orthorhombic Ca₂LaIr [Cmcm, No. 63] was studied in PBEsol, where its volume equals 30.1 Å³/atom.
trigonal BaSi2 [P-3m1] (-1% uniaxial strain along [1-100]) was studied in WC, where its density of states within about 0.2 eV of the Fermi level equals 0.326 states/eV per atom, its mean Fermi velocity equals 5.699 10⁵ m/s, its energy relative to the unstrained cell equals 0.756 meV/atom and its uniaxial stress, positive in tension equals -0.897 GPa.
C2I4O2Pt2 [C2/c] was studied in LDA (remark: doubtful: it relaxed to a cell whose proportions differ from the given one's by over 8%), where its volume equals 23.8 Å³/atom.
Within PBEsol+D3(BJ), epsilon-InSe [P-6m2] is found to have a volume of 28.3 Å³/atom.
monoclinic C₄H₁₀Cl₂N₁₀Zn [C2/c, No. 15] (biaxially strained by +3.6% in the (001) plane, cell otherwise fixed) was studied in PBEsol+D3(BJ), where its computed smallest direct gap equals 4.440 eV.
Within r2SCAN, tetragonal Mg₃WNi₁₂ [P4/mmm, No. 123] is found to have a magnetic moment of 0.18 μB/atom.
hexagonal LuAgO₂ [P6₃/mmc, No. 194] (+1.12% shear, axes [0001] and [11̄00]) was studied in HSE06, where its computed smallest direct gap equals 4.004 eV, its energy relative to the unstrained cell equals 0.082 meV/atom and its shear stress equals 0.126 GPa.
hexagonal KBe₃MnF₉ [P6̄c2, No. 188] was studied in PBE+U, where its magnetic moment equals 0.36 μB/atom.
Ti3N2O [C2/m] (on the lattice of Ti3C2O) was studied in PBEsol, where its density of states within about 0.4 eV of the Fermi level equals 0.455 states/eV per atom, its shear modulus (Hill average) equals 138.5 GPa, its Young's modulus (Hill average) equals 344.9 GPa, its Poisson's ratio (Hill average) equals 0.245, its longitudinal speed of sound in a polycrystal equals 8.792 km/s and its transverse speed of sound in a polycrystal equals 5.112 km/s.
Within r2SCAN, tetragonal Mg₂AgAlTe₄ [I4̄2m, No. 121] (biaxially strained by -1.5% in the (100) plane, cell otherwise fixed) is found to have a hole mass (harmonic mean over directions) of 0.482 m_e, an energy relative to the unstrained cell of 4.221 meV/atom and a mean in-plane stress, positive in tension of -1.437 GPa.
tetragonal Ag₈Al [I4/mmm, No. 139] was studied in r²SCAN+SOC (remark: doubtful), where its density of states within about 0.2 eV of the Fermi level equals 0.287 states/eV per atom.
tetragonal Ag₂ScTlS₄ [I4̄, No. 82] was studied in HSE06, where its computed smallest direct gap equals 1.942 eV.
Within PBEsol+DMFT, Fe2Pt3Ni2 [Cm] is found to have a largest lasting moment of a d shell in the paramagnet of 2.631 μB and a largest instantaneous moment of a d shell of 2.834 μB.
Within PBEsol, Mg2AgH5 [Cmcm] is found to have an electron effective mass of 0.55 m_e.
Within r2SCAN, tetragonal Ba₅Sr₃Ca₂Zn₂ [I4mm, No. 107] (I4mm-type order, 29% pairs of dissimilar atoms) is found to have a density of states within about 0.4 eV of the Fermi level of 1.231 states/eV per atom and an energy relative to the Imm2 order of 8.875 meV/atom.
Ba2GeO4 [Ama2] was studied in rigid-ion Morse (force field), where its lowest optical phonon at the zone centre (negative if imaginary) equals 19.53 cm⁻¹.
cubic perovskite PbSnO₃ [Pm3̄m, No. 221] was studied in LDA, where its computed band gap equals 1.08 eV. When PbSnO3 (Fd-3m) is measured, the band gap is 2.8 eV (powder, UV-vis diffuse reflectance).
tetragonal Cu₅Zn₄In [P4/mmm, No. 123] was studied in HSE06, where its bulk modulus equals 104 GPa.
orthorhombic Pu₂SOF₂ [I222, No. 23] was studied in r2SCAN, where its computed band gap equals 0.27 eV.
Within MACE-MPA-0 (machine-learned potential), orthorhombic Y₂TiFe₃Ge₄ [C222, No. 21] is found to have a bulk modulus of 78 GPa.
rhombohedral Hf₃Ge₂SiN₈ [R3m, No. 160] was studied in SevenNet-0 (machine-learned potential), where its elastic constant C44 equals 101.9 GPa, its Poisson's ratio (Hill average) equals 0.304, its longitudinal speed of sound in a polycrystal equals 6.513 km/s, its transverse speed of sound in a polycrystal equals 3.454 km/s and its elastic Debye temperature equals 509.2 K.
LiMgPtAs [F-43m] was studied in MACE-MPA-0 (machine-learned potential) (remark: without LO-TO splitting), where its highest zone-center phonon equals 292 cm-1.
Within PBEsol+D3, rhombohedral InGaMgSe₄ [R3m, No. 160] (remark: without LO-TO splitting) is found to have a highest zone-center phonon of 322 cm-1.
Within r2SCAN, rhombohedral LaCuPO [R3̄m, No. 166] is found to have a formation energy of -1.93 eV/atom.